Calculated properties

We ran HISS on Ca3Ag2Al (P4/mmm) and found that its cell volume per atom is 26.4 Å^3/atom.
When ordered SrHf0.5Ti0.5O3 (I4/m) (+3% shear strain between [001] and [110]) is calculated with HSE06, the average electron effective mass is 0.70 m_e.
We ran r²SCAN on LaHfSbO6 (P312) (+0.5% biaxial strain in the (11-20) plane) and found that its cell volume per atom is 14.4 Å^3/atom.
We ran PBEsol on Co3Pd (P63/mmc) (no spin) and found that its computed E_g is 0.00 eV.
We ran rev-vdW-DF2 on ZrMoSe2Te2 (P-3m1) and found that its enthalpy of formation is -0.64 eV/atom.
We ran r²SCAN on Ba3Au2P4 (C2/m) and found that its computed E_g is 0.00 eV.
When TaN (P-62m) (+2.4% shear strain between [1-100] and [11-20]) is calculated with SCAN, the computed E_g is 0.00 eV. Experimentally, unstrained TaN (ε, hexagonal, P-62m) has a band gap of 0 eV (a metal, no gap).
We ran LDA on C6H15Cl3CuN2O (Pna21) (at 1.5 GPa) (remark: doubtful: the run may have ended in a false, metastable or unconverged electronic or spin state) and found that its largest atomic spin magnetic moment is 0.000 μB.
We ran optB88-vdW on C12H12I4CuN2 (P-1) (remark: doubtful: it includes the strain energy of another functional's geometry) and found that its enthalpy of formation is -0.15 eV/atom.
When CoCu2 (P-3m1) (-3% biaxial strain in the (0001) plane) is calculated with PBEsol, the a-axis lattice constant is 2.403 Å, the lattice constant c is 6.329 Å, the ρ is 9.755 g/cm^3, the ⟨d_NN⟩ is 2.403 Å, the shortest Cu–X distance (X in the first shell) is 2.403 Å and the d_max from Cu to its first coordination shell is 2.543 Å.
When BaZnSi (P63/mmc) (-1.2% biaxial strain in the (10-10) plane) is calculated with r²SCAN, the lattice constant c is 9.720 Å, the ρ is 4.839 g/cm^3, the ⟨d_NN⟩ is 2.823 Å, the shortest Si–X distance (X in the first shell) is 2.494 Å, the d_max from Si to its first coordination shell is 2.525 Å and the ε_⊥ (normal to the (10-10) plane) is 0.624 %. Measurements on unstrained BaZnSi (P63/mmc) find a = 4.387, c = 9.683 Å (diffraction).
When SrMgAg5 (I-4m2) (+1% biaxial strain in the (001) plane) is calculated with r²SCAN, the cell volume per atom is 20.9 Å^3/atom.
We ran PBEsol on ZrMn6GaGe5 (P-6m2) and found that its cell volume per atom is 13.6 Å^3/atom.
We ran HSE06 on Sr2LaTaO6 (R-3) and found that its computed min. direct gap is 5.469 eV and its median energy of optical transitions is 10.22 eV.
We ran AM05 on Cr3AgO8 (C2/m) and found that its cell volume per atom is 13.4 Å^3/atom.
When Lu4SnSiS2 (I-4m2) is calculated with PBEsol, the electronic DOS in a window of about ±0.2 eV centered on the Fermi energy is 0.231 states/eV per atom.